## FeB [I41/amd, tetragonal]
DFT (PBEsol) results
N(E) within ~0.4 eV of EF: 0.699 states/eV per atom
spin polarization P close to the Fermi level: -59.73 %
maximum spin magnetic moment on a single atom: 1.353 μ_B
experiment: FeB (Pnma): ordered moment = 1.1 μB (for Fe, 4 K, magnetisation)

## Ir3Sn4 [P-1, triclinic]
DFT (r2SCAN) results
N(E) within ~0.4 eV of EF: 0.478 states/eV per atom

## RuCoNiAl [I-4m2], neutral Co vacancy, 32-atom cell
HISS results
N(E) within ~0.4 eV of EF: 0.255 states/eV per atom
spin polarization P close to the Fermi level: -3.25 %
total magnetic moment per cell: 31.03 μ_B
maximum spin magnetic moment on a single atom: 2.371 μ_B

## V2CS [P63/mmc, hexagonal], chromium-for-vanadium substitution, sublattice concentration 1/16
DFT (PBEsol) results
N(E) within ~0.4 eV of EF: 0.737 states/eV per atom
spin polarization P close to the Fermi level: 3.52 %
maximum spin magnetic moment on a single atom: 0.784 μ_B

## inverse Heusler Mn2CoGe [F-43m], Zn substituting for Co, 1 in 8
DFT (r2SCAN) results
remark: doubtful
N(E) within ~0.4 eV of EF: 0.539 states/eV per atom
spin polarization P close to the Fermi level: 16.26 %
total magnetic moment per cell: 21.26 μ_B
maximum spin magnetic moment on a single atom: 3.503 μ_B

## Ta2WGe3Si3 [C2, monoclinic]
hybrid DFT (HSE06) results
N(E) within ~0.4 eV of EF: 0.217 states/eV per atom

## Ta3NiS6 [P6322, hexagonal], manganese-for-nickel substitution, sublattice concentration 1/4
hybrid DFT (HSE06) results
remark: doubtful: the cell isn't fully relaxed
N(E) within ~0.4 eV of EF: 0.244 states/eV per atom
spin polarization P close to the Fermi level: 34.82 %
total magnetic moment per cell: 8.477 μ_B
maximum spin magnetic moment on a single atom: 4.044 μ_B

## Sn4SiGe5 [Cm], neutral Ge vacancy (site 4 of 5), 30-atom cell
hybrid DFT (HSE06) results
N(E) within ~0.4 eV of EF: 0.141 states/eV per atom

## NbW2SnS8 [P3m1, trigonal], bismuth-for-tungsten substitution (site 2 of 2), sublattice concentration 1/6
DFT (r2SCAN) results
N(E) within ~0.4 eV of EF: 0.315 states/eV per atom

## Nb2W3MoC6 [Pmm2, orthorhombic]
r2SCAN+SOC results
N(E) within ~0.4 eV of EF: 0.434 states/eV per atom

## TiAu2 [I4/mmm, tetragonal]
r2SCAN+rVV10 results
N(E) within ~0.4 eV of EF: 0.508 states/eV per atom
spin polarization P close to the Fermi level: 42.56 %
maximum spin magnetic moment on a single atom: 0.480 μ_B

## Mg4Ag3In [P4/mmm, tetragonal], neutral silver-site vacancy (site 2 of 3), 64-atom supercell
DFT (r2SCAN) results
N(E) within ~0.4 eV of EF: 0.264 states/eV per atom

## MoIr3 [P63/mmc]
HISS results
N(E) within ~0.4 eV of EF: 0.453 states/eV per atom

## LaRhGa [P4/nmm], neutral Rh-on-La antisite, 24-atom cell
DFT (r2SCAN) results
N(E) within ~0.4 eV of EF: 0.635 states/eV per atom

## alpha-Sn, substitutional chromium dopant, sublattice concentration 1/32
DFT (r2SCAN) results
N(E) within ~0.4 eV of EF: 0.185 states/eV per atom
maximum spin magnetic moment on a single atom: 3.725 μ_B

## Zr2Ta3Si4 [P21/c]
hybrid DFT (HSE06) results
N(E) within ~0.4 eV of EF: 0.279 states/eV per atom

## Mg2Ir5B2As [P4/mbm, tetragonal]
DFT (r2SCAN) results
N(E) within ~0.4 eV of EF: 0.238 states/eV per atom

## Ca2Rh3As [R-3m, rhombohedral]
DFT-LDA results
N(E) within ~0.4 eV of EF: 0.569 states/eV per atom

## famatinite (Cu3SbS4), niobium-for-antimony substitution, sublattice concentration 1/4
DFT (r2SCAN) results
remark: doubtful: the average over energy may be far from the value at the Fermi level itself, and can even change the other way
N(E) within ~0.4 eV of EF: 0.241 states/eV per atom

## MnFeSi [P-62m, hexagonal], aluminum-for-iron substitution, 16.7% Al-doped
hybrid DFT (HSE06) results
N(E) within ~0.4 eV of EF: 0.246 states/eV per atom
spin polarization P close to the Fermi level: -12.54 %
total magnetic moment per cell: 28.23 μ_B
maximum spin magnetic moment on a single atom: 3.496 μ_B

## CoAgCu6 [P4/mmm], neutral Co-on-Ag antisite, 32-atom cell
BEEF-vdW results
N(E) within ~0.4 eV of EF: 0.773 states/eV per atom
spin polarization P close to the Fermi level: -60.13 %
total magnetic moment per cell: 5.717 μ_B
maximum spin magnetic moment on a single atom: 1.407 μ_B

## HfW2C2 [R-3m, rhombohedral]
MS2 results
N(E) within ~0.4 eV of EF: 0.419 states/eV per atom

## TaMoTe4, iodine-for-tellurium substitution (site 2 of 4) in a sheet, sublattice concentration 1/24
DFT-LDA results
N(E) within ~0.4 eV of EF: 0.456 states/eV per atom

## SrMgRh4 [F-43m, cubic], neutral strontium-site vacancy, 24-atom supercell
r2SCAN+D3(BJ)-ATM results
N(E) within ~0.4 eV of EF: 1.018 states/eV per atom